Volume: calculated and measured

### C4H4ClNOS (P21/c)
| source | value | notes |
|---|---|---|
| r2SCAN+rVV10 | 12.23 Å³/atom | calculated |
| experiment | 12.77 Å³/atom | 173 K, diffraction |

### YbMg2Sb2 (P-3m1)
| source | value | notes |
|---|---|---|
| PBE | 28.3 Å³/atom | calculated |
| MACE-MPA-0+D3(BJ) (machine-learned potential) | 27.48 Å³/atom | calculated |
| r2SCAN+rVV10 | 27.48 Å³/atom | calculated |
| MACE-MPA-0 (machine-learned potential) | 28.87 Å³/atom | calculated |
| r2SCAN | 28.02 Å³/atom | calculated |
| rVV10 | 28.94 Å³/atom | calculated |
| PBEsol | 27.43 Å³/atom | calculated |
| HSE06 | 28.5 Å³/atom | calculated |
| experiment | 28.24 Å³/atom | diffraction |

### La21Mn8C12Sb7 (Fm-3m)
| source | value | notes |
|---|---|---|
| r2SCAN | 23.86 Å³/atom | calculated |
| experiment | 23.32 Å³/atom | 295 K, diffraction |

### C16H23N3O5 (P1)
| source | value | notes |
|---|---|---|
| r2SCAN+rVV10 | 8.44 Å³/atom | calculated |
| experiment | 8.88 Å³/atom | 120 K, diffraction |

### C16H22O8 (P-1)
| source | value | notes |
|---|---|---|
| MACE-MPA-0+D3(BJ) (machine-learned potential) | 9.739 Å³/atom | calculated |
| PET-OMat-S+D3(BJ) (machine-learned potential) | 9.214 Å³/atom | calculated |
| r2SCAN+D3(BJ) | 9.022 Å³/atom | calculated |
| rVV10 | 9.019 Å³/atom | calculated |
| HSE06+D3(BJ) | 9.177 Å³/atom | calculated |
| experiment | 9.77 Å³/atom | 293 K, diffraction |

### Mn5Si3-type Ti5Si3
| source | value | notes |
|---|---|---|
| PBE | 15.49 Å³/atom | calculated |
| PBEsol | 15.04 Å³/atom | calculated |
| mBEEF | 15.21 Å³/atom | calculated |
| revPBE | 15.74 Å³/atom | calculated |
| HSE06 | 15.15 Å³/atom | calculated |
| r2SCAN | 15.33 Å³/atom | calculated |
| PBE0 | 15.11 Å³/atom | calculated |
| LDA | 14.65 Å³/atom | calculated |
| experiment | 15.57 Å³/atom | diffraction |

### Mg14Si5O24 (Pbam)
| source | value | notes |
|---|---|---|
| HSE06 | 9.735 Å³/atom | calculated |
| PBEsol | 9.807 Å³/atom | calculated |
| r2SCAN | 9.737 Å³/atom | calculated |
| PET-MAD-S 1.6+D3(BJ) (machine-learned potential) | 9.611 Å³/atom | calculated |
| rigid-ion Morse (force field) | 10.04 Å³/atom | calculated |
| AM05 | 9.968 Å³/atom | calculated |
| experiment | 9.72 Å³/atom | diffraction |

### LiRuSn4 (I4/mcm)
| source | value | notes |
|---|---|---|
| PBEsol | 20.59 Å³/atom | calculated |
| r2SCAN+rVV10 | 20.41 Å³/atom | calculated |
| SevenNet-l3i5 (machine-learned potential) | 21.22 Å³/atom | calculated |
| rev-vdW-DF2 | 20.82 Å³/atom | calculated |
| r2SCAN | 20.69 Å³/atom | calculated |
| PBE | 21.2 Å³/atom | calculated |
| experiment | 20.43 Å³/atom | diffraction |

### CH4NaO7P2Sm (P21/c)
| source | value | notes |
|---|---|---|
| r2SCAN+rVV10 | 10.32 Å³/atom | calculated |
| experiment | 10.53 Å³/atom | 100 K, diffraction |

### langbeinite (K2Mg2(SO4)3)
| source | value | notes |
|---|---|---|
| r2SCAN | 12.87 Å³/atom | calculated |
| HSE06 | 13.1 Å³/atom | calculated |
| experiment | 12.84 Å³/atom | diffraction |

### 6H-perovskite Ba3SmIr2O9
| source | value | notes |
|---|---|---|
| r2SCAN | 14.92 Å³/atom | calculated |
| experiment | 14.98 Å³/atom | diffraction |

### LiAg3O2 (Ibam)
| source | value | notes |
|---|---|---|
| PBE | 14.5 Å³/atom | calculated |
| SevenNet-l3i5+D3(BJ) (machine-learned potential) | 13.98 Å³/atom | calculated |
| PBEsol | 13.63 Å³/atom | calculated |
| r2SCAN | 13.98 Å³/atom | calculated |
| HSE06 | 14.26 Å³/atom | calculated |
| PBEsol+D3 | 13.3 Å³/atom | calculated |
| the RPA on the volume (on r2SCAN's orbitals) | 14.05 Å³/atom | calculated |
| MACE-MPA-0 (machine-learned potential) | 14.61 Å³/atom | calculated |
| experiment | 14.10 Å³/atom | diffraction |